DFT-PBE run on hafnium tungsten oxide (HfWO₅) (Pm) finished: theoretical band gap Eg = 0.43 eV
PET-MAD-S 1.6 (machine-learned potential) run on lanthanum thorium tungsten boride (LaThW₂B₈) (Amm2) finished: G_VRH = 175.4 GPa, Young's modulus (Voigt–Reuss–Hill average) = 407.7 GPa, highest Gamma-point phonon wavenumber of the calculated cell = 840.1 cm⁻¹, energy of mixing ΔE_mix (reference states: ThWB₄ and LaWB₄, both in space group Cmmm) = -5.093 meV/atom, νH = 0.162, polycrystalline longitudinal sound velocity = 6.557 km/s
revPBE run on FeCr2O4 (Fd-3m), neutral Cr vacancy, 28-atom cell, from the pure elements (remark: doubtful: it includes the strain energy of another functional's geometry) finished: formation enthalpy = 0.93 eV
MACE-MPA-0+D3(BJ) (machine-learned potential) run on trigonal Te (P3221), (0001) surface, 10.0 Å film (remark: doubtful) finished: E_surf = 0.53 J m⁻²
DFT-PBEsol run on FeCoNi intermetallic (I4mm), neutral V_Co defect, simulation box of 27 atoms finished: density of states N(E) averaged over approximately EF ± 0.4 eV = 1.077 states/eV per atom, spin polarisation near the Fermi level = -48.16 %, total magnetic moment per cell = 41.65 μ_B, maximum local spin moment = 2.559 μ_B
PET-MAD-S 1.6 (machine-learned potential) run on GeSiTi (C2/c) finished: average volume per atom = 14.8 Å³/atom
MACE-MPA-0 (machine-learned potential) run on Ag2AlGaTe4 (I-4) finished: average volume per atom = 31.7 Å³/atom
rVV10 run on vanadium disilicide, (001)-oriented film, approximately 10 Å thick, with Ta on the outermost V sites finished: work function φ = 4.06 eV
DFT-PBEsol run on C₂Hf₂N₃Ti₃ (I4/mmm), P_C defect, 25% P-doped finished: density of states N(E) averaged over approximately EF ± 0.4 eV = 0.390 states/eV per atom
MACE-MPA-0 (machine-learned potential) run on rock salt hafnium mononitride (001) surface, d_slab = 13.5 Å finished: E_surf = 1.38 J m⁻²
DFT-r2SCAN run on CMo₃N₃Ti (P3m1) (remark: doubtful: it includes the strain energy of another functional's geometry) finished: ΔEf = -0.60 eV atom⁻¹
DFT-PBEsol run on Al₇InN₄P₄ (Cm) finished: ΔEf = -0.72 eV atom⁻¹
r²SCAN+rVV10 run on Hg₂SeTe (110) surface (Pmc2₁), d_slab = 7.8 Å finished: ionisation energy = 5.26 eV
DFT-r2SCAN run on half-Heusler HfNiSn (F-43m), (110) surface, 6.5 Å film finished: average nearest-neighbor distance ⟨dNN⟩ = 2.567 Å, height difference between the highest and lowest nuclei in the film = 4.625 Å, shortest interatomic distance d_min = 2.506 Å
DFT-PBEsol run on scandium indium nitride (Sc₃InN₄) (R-3m), (11-20) face, d_slab = 4.8 Å finished: E_surf = 2.76 J m⁻²
PBE+D2 run on 3R-molybdenum ditelluride finished: average volume per atom = 25.4 Å³/atom [experiment: MoTe2 (P63/mmc): volume 24.96 Å³/atom (diffraction)]
HSE06@PBE run on gallium aluminum phosphide (GaAl₄P₅) (I-4), (100) face, d_slab = 17.4 Å finished: electron affinity = 4.45 eV
r²SCAN+rVV10 run on SSe₂TeZn₄ (11-20) surface (P3m1), d_slab = 8.2 Å (remark: doubtful: it includes the strain energy of another functional's geometry) finished: E_surf = 0.40 J m⁻²
r²SCAN+SOC run on tetragonal WSi2 (I4/mmm), (001) surface, 11.7 Å film finished: theoretical band gap Eg = 0.00 eV [experiment: WSi2 (hexagonal, P6222): band gap 0.4 eV (film, resistivity vs temperature)]
DFT-PBEsol run on D019 WCo3 (P63/mmc), (0001) surface, 8.1 Å film finished: average nearest-neighbor distance ⟨dNN⟩ = 2.435 Å, height difference between the highest and lowest nuclei in the film = 6.054 Å, shortest interatomic distance d_min = 2.428 Å
DFT-r2SCAN run on hafnium zirconium titanium nitride (Hf₂ZrTi₂N₅) (C2/m), Mo_Ti defect, substituted fraction x = 1/6 finished: cell length a = 9.924 Å, length of lattice vector b = 4.445 Å, c lattice constant = 7.016 Å, ⟨dNN⟩ (dopant site, 6-fold coordination) = 2.283 Å, per-atom volume change ΔV/V0 = 0.279 %
DFT-HSE06 run on auric sulfide (010) surface (Fdd2), d_slab = 10.6 Å (remark: doubtful: the step to a band edge, which was taken from another method's bands, may not hold here) finished: theoretical band gap Eg = 1.02 eV
MACE-MPA-0 (machine-learned potential) run on Al₂As₃In₂P (Amm2) finished: bulk modulus = 68 GPa
SevenNet-0 (machine-learned potential) run on Pb₂SSe (P4/mmm) finished: highest Gamma-point phonon wavenumber of the calculated cell = 69.31 cm⁻¹, energy of mixing ΔE_mix (reference states: PbS and PbSe, both in space group Fm-3m) = 10.97 meV/atom
DFT-r2SCAN run on rock salt scandium phosphide (Fm-3m) finished: cell length a = 5.326 Å [experiment: a = 5.309 Å (NaCl type, 298 K)]
LAK run on B1 magnesia (110) surface, d_slab = 13.5 Å (remark: doubtful: it includes the strain energy of another functional's geometry) finished: E_surf = 2.43 J m⁻² [experiment: MgO (Fm-3m): mean surface energy 1.2 J/m² (approximate experimental value)]
DFT-r2SCAN run on sodium palladium carbide (Na₂PdC₂) (P-3m1), Rh_Pd defect, substituted fraction x = 1/6 finished: total magnetic moment per cell = 0.999 μ_B, maximum local spin moment = 0.679 μ_B
MS2 run on WMoS4 (Cm), sheet, 1 layer finished: electron affinity = 4.16 eV
PBE+D3(BJ) run on MoSeTe (Pmn2₁) finished: ΔEf = -0.40 eV atom⁻¹
DFT-PBE run on GaAlPSb (R3m), (11-20) surface, 8.2 Å film (remark: doubtful: it includes the strain energy of another functional's geometry) finished: E_surf = 0.48 J m⁻²
PBE+D3(BJ) run on SnPtS4 (P2/m) finished: direction-averaged hole mass mh (harmonic mean) = 0.496 m0
SevenNet-l3i5 (machine-learned potential) run on N₂OTi₂ (Cmc2₁), neutral V_O defect, 30-atom host supercell, chemical potentials taken from the elemental phases finished: formation enthalpy = 5.72 eV